First-principles data

HSE06 hybrid DFT run on C₄Mo₂SiTi (P3m1) finished: bulk modulus = 212 GPa
DFT (PBEsol) run on NbV₄W (F-43m), on the lattice of MnWV4 finished: lowest optical phonon at the zone centre (negative if imaginary) = 184.5 cm⁻¹
r2SCAN meta-GGA run on Al4AsSb3 (Amm2) finished: computed band gap = 0.88 eV
r2SCAN meta-GGA run on ordered Ba₂Si₀.₅Ge₀.₅O₄ (Pmn2₁) finished: computed smallest direct gap = 5.159 eV
DFT-LDA run on O₂PbTiZr (Cmcm) finished: net moment = 0.00 μB/atom
QSGW run on half-Heusler GePtTi, +1.6% biaxial strain in the (001) plane finished: computed band gap = 1.34 eV
DFT (PBEsol) run on TiPd4 (I4/m) finished: lowest optical phonon at the zone centre (negative if imaginary) = 125.3 cm⁻¹, resistivity from phonons at 300 K (in the basal plane) = 68.34 μΩ cm, resistivity from phonons at 300 K (along c) = 63.66 μΩ cm, electron-phonon coupling constant λ = 0.440, electrons' mean free path at 300 K = 2.813 nm
r2SCAN meta-GGA run on CdInAlSe3Te (P1), +3.6% uniaxial strain along [100] finished: lowest optical phonon at the zone centre (negative if imaginary) = 55.25 cm⁻¹, mean electronic relative permittivity = 6.481, long-wavelength refractive index (mean over directions) = 2.546
AM05 run on CaCuGa2Ge (I4mm) (remark: doubtful: it includes the strain energy of another functional's geometry) finished: energy of formation = -0.41 eV/atom
DFT (PBEsol) run on HfLiNO (P-6m2) finished: lowest optical phonon at the zone centre (negative if imaginary) = 251.9 cm⁻¹, mean electronic relative permittivity = 5.223, long-wavelength refractive index (mean over directions) = 2.285
DFT (PBEsol) run on wurtzite CdS, +2% uniaxial strain along [0001], other dimensions held finished: energy relative to the unstrained cell = 2.896 meV/atom, uniaxial stress, positive in tension = 1.869 GPa
DFT (PBEsol) run on Pt₂Ta (I4/mmm) (remark: without LO-TO splitting) finished: top optical phonon = 178 cm-1
r2SCAN meta-GGA run on MgBe5S2Te4 (P3m1) finished: computed band gap = 1.18 eV
rev-vdW-DF2 run on Ge₃Si₂Sr₃Zn (P-62m) finished: computed band gap = 0.00 eV
r2SCAN meta-GGA run on O₂Te (Fdd2), +2% biaxial strain in the (001) plane (remark: without LO-TO splitting) finished: top optical phonon = 758 cm-1; vs experiment: unstrained O2Te (P43212): highest zone-centre phonon 786 cm⁻¹ (single crystal, 85 K, Raman scattering)
DFT (PBEsol) run on Mn₃Mo₂Si (R-3m) finished: computed band gap = 0.00 eV